Computed values

| formula | space group | system | theory | remark | result | expt. |
|---|---|---|---|---|---|---|
| tetragonal KCuVN$_2$ | #115 | - | DFT (LDA) | doubtful: it includes the strain energy of another functional's geometry | formation energy -0.54 eV per atom | - |
| monoclinic La$_2$VCrO$_6$ | #14 | - | PBE+U | - | largest spin moment on one atom 2.870 μB | - |
| rhombohedral AlGa$_4$As$_5$ | #160 | - | MACE-MPA-0 (machine-learned potential) | - | volume 23.6 Å³ per atom | - |
| trigonal WMoS$_2$Se$_2$ | #156 | - | optB88-vdW | - | volume 20.0 Å³ per atom | - |
| TiPtSe4 | P2/m | - | rVV10 | - | mean distance from the Ti site to its 6 nearest neighbours 2.604 Å | - |
| Cu2InGaO4 | P-3m1 | -2% uniaxial strain along [0001] | DFT-PBEsol | - | electron effective mass 0.50 electron masses | - |
| AlGa2P3O12 | C2 | +2% uniaxial strain along [010] | DFT-PBE | - | longest distance from P to its first shell of neighbours 1.549 Å; mean transverse strain -0.372 % | - |
| trigonal Cd$_2$Bi$_2$Te$_5$ | #164 | -0.75% uniaxial deformation along [1$\bar{1}$00] | rev-vdW-DF2 | doubtful | density of states within about 0.2 eV of the Fermi level 0.095 states/eV per atom | - |
| Ta2O5 | Cmmm | - | PET-OMat-S+D3(BJ) (machine-learned potential) | - | volume 14.0 Å³ per atom | Ta2O5 (Pmmm): volume = 12.73 Å³/atom (diffraction) |
| orthorhombic W$_2$MoSi$_6$ | #21 | - | optB88-vdW | doubtful | shear modulus (Hill average) 137.3 GPa; Young's modulus (Hill average) 334.8 GPa; Poisson's ratio (Hill average) 0.219; longitudinal speed of sound in a polycrystal 6.713 km/s; transverse speed of sound in a polycrystal 4.027 km/s; elastic Debye temperature 553.3 K | - |
| rhombohedral CsGeI$_3$ | - | biaxially strained by -1% in the (11$\bar{2}$0) plane | DFT-PBEsol | without LO-TO splitting | highest zone-center phonon 127 cm⁻¹ | - |
| trigonal MnFe$_2$Ni$_9$ | #164 | biaxially strained by -3% in the (0001) plane | DFT-PBEsol | - | density of states within about 0.4 eV of the Fermi level 0.846 states/eV per atom; spin polarisation near the Fermi level -30.16 %; largest spin moment on one atom 3.064 μB; energy relative to the unstrained cell 31.18 meV/atom; mean in-plane stress, positive in tension -16.76 GPa | - |
| orthorhombic FeCoB$_2$ | #26 | biaxially strained by -3.6% in the (001) plane | DFT-PBEsol | - | magnetic moment 0.29 μB per atom | - |
| hexagonal TiHfGe$_2$ | #187 | - | DFT-PBEsol | - | density of states at the Fermi level 0.763 states/eV per atom; mean Fermi velocity 4.079 10⁵ m/s; shear modulus (Hill average) 59.94 GPa; Young's modulus (Hill average) 155.3 GPa; Poisson's ratio (Hill average) 0.295; longitudinal speed of sound in a polycrystal 4.794 km/s | - |
| trigonal NbReSSe$_3$ | #156 | - | DFT (LDA) | - | formation energy -0.59 eV per atom | - |
| hexagonal PtMoTe$_4$ | #187 | biaxially strained by +2% in the (0001) plane | rev-vdW-DF2 | - | volume 26.0 Å³ per atom | - |
| rocksalt VO | #225 | at the lattice parameters of VN | DFT (r2SCAN) | without LO-TO splitting | highest zone-center phonon 504 cm⁻¹ | - |
| LaNi2P2 | I4/mmm | - | PET-MAD-S 1.6 (machine-learned potential) | doubtful: it relaxed to a cell whose proportions differ from the given one's by over 8% | volume 15.8 Å³ per atom | volume = 15.47 Å³/atom (diffraction) |
| trigonal HfSeTe | #156 | - | PBE+D3(BJ) | - | density of states within about 0.2 eV of the Fermi level 0.218 states/eV per atom; mean Fermi velocity 4.199 10⁵ m/s | - |
| tetragonal Mg$_3$ZnO$_4$ | #123 | - | DFT-PBEsol | without LO-TO splitting | highest zone-center phonon 602 cm⁻¹ | - |
| monoclinic RuPdNi$_2$Ge$_4$ | #6 | - | DFT (r2SCAN) | - | volume 14.4 Å³ per atom | - |
| tetragonal Ni$_2$Tc$_2$O$_7$ | #141 | - | PBE+U | - | largest spin moment on one atom 1.790 μB | - |
| RbPb2I5 | I4/mcm | - | DFT-PBEsol | - | formation energy -1.04 eV per atom | - |
| tetragonal Cd$_2$SeS | #115 | biaxially strained by -0.75% in the (001) plane | HSEsol | - | theoretical band gap 1.54 eV | - |
| Sn2Si3Ge5 | R3m | -0.75% uniaxial strain along [0001] | DFT-PBE | - | volume 24.9 Å³ per atom | - |
| α′-Ag3In | Pm-3m | +3% uniaxial strain along [001], other dimensions held | MACE-MPA-0 (machine-learned potential) | - | energy relative to the unstrained cell 4.297 meV/atom; uniaxial stress, positive in tension 2.339 GPa | - |
| orthorhombic SnSiO$_4$ | #65 | biaxially strained by +1.5% in the (010) plane | DFT-PBEsol | - | energy relative to the unstrained cell 9.294 meV/atom; mean in-plane stress, positive in tension 10.05 GPa | - |
| Cd2Sn2Se3S | I4/mmm | at 1 GPa | r2SCAN+rVV10 | - | density of states within about 0.2 eV of the Fermi level 0.162 states/eV per atom | - |
| hexagonal close-packed Ru | - | biaxially strained by -1.5% in the (10$\bar{1}$0) plane | DFT (LDA) | - | theoretical band gap 0.00 eV | unstrained Ru (P63/mmc): band gap = 0 eV (a metal, no gap) |
| orthorhombic Fe$_2$Ga | #65 | at the lattice parameters of Fe$_2$Sn | DFT-PBEsol | - | density of states within about 0.4 eV of the Fermi level 1.025 states/eV per atom; largest spin moment on one atom 2.089 μB | - |
| MnFeCo | I4mm | - | BLYP | doubtful | magnetic moment 0.47 μB per atom | - |
| rhombohedral Fe$_5$CuSe$_6$ | #148 | biaxially strained by +1.5% in the (0001) plane | DFT-PBE | - | magnetic moment 0.92 μB per atom | - |